First-principles data

Calculations on SrPtTeO6 (space group P312) with MACE-MPA-0 (machine-learned potential) yield an average volume per atom of 14.8 Å^3/atom.
With r²SCAN+rVV10, we obtain for vacancy-ordered double perovskite rubidium hexachlorozirconate an average volume per atom of 28.2 Å^3/atom. In the lab, it shows a volume of 29.29 Å³/atom (diffraction).
With PBEsol, we obtain for cubic perovskite lanthanum aluminium oxide an average volume per atom of 10.7 Å^3/atom. As measured, it has a volume of 11.08 Å³/atom (diffraction).
With PBEsol, we obtain for Sr$_{3}$Nb$_{2}$O$_{8}$ (space group R$\bar{3}$m) an average volume per atom of 15.5 Å^3/atom.
Calculations on La$_{4}$PSe$_{3}$ (space group I4/mmm) with vdW-DF3-opt1 yield an average volume per atom of 27.4 Å^3/atom.
With Hartree-Fock, we obtain for Sb$_{2}$ScAlO$_{6}$ (space group R3m) an average volume per atom of 13.5 Å^3/atom.
Calculations on MgSc$_{2}$Pd$_{4}$Sn (space group R$\bar{3}$m) with r2SCAN yield an average volume per atom of 17.1 Å^3/atom.
With HSE06, we obtain for Lu$_{3}$NbO$_{7}$ (space group Cmcm) an average volume per atom of 12.6 Å^3/atom.